Simulation summary

- V$_{2}$YLaO$_{8}$ (I$\bar{4}$m2, #119): SOGGA11-X calculated E$_{gap}$ 6.74 eV
- Ca$_{3}$SrTe$_{2}$S$_{2}$ (Cmmm, #65), (001) in-plane biaxial strain of -0.75%: r2SCANh+SOC calculated E$_{gap}$ 2.58 eV
- α-calcium fluoride, [111] axis strained uniaxially by -1.5%: DFT-HSE06 calculated E$_{gap}$ 9.44 eV [experiment: unstrained CaF2 (Fm-3m): band gap 12.0 eV]
- ZnPt$_{3}$ (P$\bar{6}$m2, #187): WC calculated E$_{gap}$ 0.00 eV
- potassium hexafluorotantalate (R$\bar{3}$m, #166): DFT-HSE06 calculated E$_{gap}$ 8.34 eV
- Cs$_{2}$POF$_{5}$ (I4mm, #107): DFT-HSE06 calculated E$_{gap}$ 6.35 eV
- Ta$_{4}$Ti$_{2}$N$_{3}$ (Cm, #8): DFT-HSE06 calculated E$_{gap}$ 0.00 eV
- RbFr$_{2}$H$_{3}$ (I4/mmm, #139): DD-r2SCANH calculated E$_{gap}$ 4.38 eV
- Cr2MoMn (R-3m): AM05 (remark: doubtful) calculated E$_{gap}$ 0.00 eV
- ZnCoRhTi (F$\bar{4}$3m, #216), at p = 20 GPa: PBEsol+DMFT calculated E$_{gap}$ 0.00 eV
- barium aluminum tantalate (P4/mmm, #123): PBE0-1/3 calculated E$_{gap}$ 3.64 eV
- CuRhZn$_{2}$ (P4mm, #99): PBEsol+DMFT calculated E$_{gap}$ 0.00 eV
- ZnLi3 (Pm-3m), on the lattice of ZnAg3: HSEsol calculated E$_{gap}$ 0.00 eV
- Li$_{2}$KRbSe$_{2}$ (P4mm, #99), (110) in-plane biaxial strain of +3%: DFT-HSE06 calculated E$_{gap}$ 3.10 eV
- Hg$_{3}$Cd$_{2}$Te$_{5}$ (R3m, #160), (0001) in-plane biaxial strain of -1%: HISS calculated E$_{gap}$ 0.76 eV
- Au3VSSe3 (R3m), on the lattice of Ag3VSSe3: r2SCAN+rVV10 calculated E$_{gap}$ 0.59 eV